Computed values

Within WC, tetragonal Mg2ZrSiP4 (No. 82) (under an applied pressure of 10 GPa) is found to have a mean density of states in a window of roughly ±0.2 eV centred on EF of 0.460 states/eV per atom.
In the lab, YPtSb (F-43m) shows a = 6.538 Å (polycrystal, powder X-ray diffraction at room temperature). Within PBEsol, YPtSb (F-43m) is found to have an a of 6.530 Å, a density of 9.678 g/cc and a mean nearest-neighbour (NN) spacing of 2.828 Å.
When WO3 (P21/c) is measured, the formation enthalpy is -201.45 kcal/mol (298 K, yellow form). Within r2SCAN, orthorhombic tungstia (No. 63) is found to have a formation energy per atom of -2.3 eV atom⁻¹.
Within PET-OMat-S (machine-learned potential), trigonal W4Mo3N7 (No. 156) is found to have a softest optical mode frequency at q = 0 (negative if unstable) of 38.04 cm⁻¹.
W2SSe3 (Pmm2) was studied in r²SCAN+rVV10, where its formation energy per atom equals -0.7 eV atom⁻¹.
Within WC, columbium (under an applied pressure of 12 GPa) is found to have a mean density of states in a window of roughly ±0.2 eV centred on EF of 1.390 states/eV per atom and a mean carrier speed at the Fermi energy of 6.055 10⁵ m/s.
When Ta2O5 (Pmmm) is measured, the volume is 12.73 Å³/atom (diffraction). orthorhombic ditantalum pentoxide (No. 55) was studied in PET-OMat-S (machine-learned potential), where its average volume per atom equals 18 Å^3/atom.
As measured, Si0.5Ge0.5 (diamond-type random alloy, Fd-3m) has a highest zone-centre phonon of 490 cm⁻¹ (film, 300 K, Raman scattering). wurtzite SiGe (P63mc) (-1.2% uniaxial strain along [0001]) was studied in r2SCAN (remark: without LO-TO splitting), where its ω_max(Γ) equals 420 cm⁻¹.
Within HSE06, tetragonal Cd3STe2 (No. 119) (+2% biaxial strain parallel to (100), zero out-of-plane strain) is found to have a calculated direct band gap of 1.186 eV.
When unstrained KTaO3 (Pm-3m) is measured, the smallest direct gap is 4.15 eV (295 K, spectroscopic ellipsometry). cubic potassium metatantalate (-1.5% uniaxial strain parallel to [110]) was studied in GLLB-SC, where its calculated direct band gap equals 4.911 eV.
Within PBE, tetragonal TiWO5 (No. 107) (in the SnWO5 lattice) is found to have a mean nearest-neighbour (NN) spacing of 1.892 Å and an average Ti-site bond length (5 nearest neighbors) of 1.963 Å.
monoclinic Zr2TiTaSi8 (No. 3) (sheared by +2.25% between the [100] and [010] axes) was studied in PBEsol, where its mean nearest-neighbour (NN) spacing equals 2.562 Å, its minimum first-shell distance around Zr equals 2.639 Å and its distance from zirconium to the furthest atom in its first coordination sphere equals 2.895 Å.
Cu3Au-type TaIr3 was studied in r2SCAN, where its mean density of states in a window of roughly ±0.2 eV centred on EF equals 0.309 states/eV per atom, its mean carrier speed at the Fermi energy equals 6.641 10⁵ m/s, its polycrystalline shear modulus in the Voigt-Reuss-Hill approximation equals 226.1 GPa, its Hill-averaged Young's modulus equals 558.4 GPa, its elastic stiffness constant C11 equals 581.0 GPa and its elastic stiffness constant C12 equals 236.7 GPa.
trigonal SnSi2 (No. 156) was studied in r2SCAN, where its average volume per atom equals 25 Å^3/atom.
Within PBEsol, monoclinic ordered Sn0.5Ge0.5O2 (No. 12) is found to have a density of 3.458 g/cc, a mean nearest-neighbour (NN) spacing of 1.788 Å, an a of 12.40 Å, a b-axis lattice constant of 6.000 Å, a unit cell dimension c of 8.219 Å and a conventional unit cell angle β of 126.7 °.
tetragonal Re2AgZn (No. 123) was studied in PBE, where its mean density of states in a window of roughly ±0.2 eV centred on EF equals 0.809 states/eV per atom and its mean carrier speed at the Fermi energy equals 5.165 10⁵ m/s.